- γ-Ge3N4 in Fd-3m: HSE06 hybrid DFT calculated band gap 3.5 eV
- Sc2Sb2SeTe5(010) slab in Cm, 6.0 Å film: HSE06 hybrid DFT ionization potential (IP) 5.3 eV
- SiGe5N8 in Cc, neutral Ge vacancy (site 3 of 5), 28-atom cell: PBE+D2 cell spin magnetic moment 4 Bohr magnetons, largest single-site spin moment (m_max) 0.597 Bohr magnetons
- GeSiO4 in Pmn2_1: rigid-ion Morse (force field) V/N 9 Å³/atom
- KCaCO3F in P-6m2: DFT (PBEsol) unit-cell edge length a 5.067 Å, unit-cell edge length c 4.432 Å, calculated density 2.665 g/cm3, average nearest-neighbor distance 1.764 Å, minimum interatomic distance 1.290 Å [measured: a = 5.101, c = 4.455 Å (295 K, diffraction)]
- α-Ga2O3(0001) slab, 4.5 Å film: DFT (PBE) ionization potential (IP) 6.2 eV
- CuCrS2 in R3m, neutral Cr-on-Cu antisite, 28-atom cell, from the pure elements: r2SCAN meta-GGA (remark: doubtful: it includes the strain energy of another functional's geometry) formation energy 0.8 eV
- Pt3NiAl6 in P3m1, (11-20) surface, 8.3 Å film: r2SCAN meta-GGA calculated band gap 0.0 eV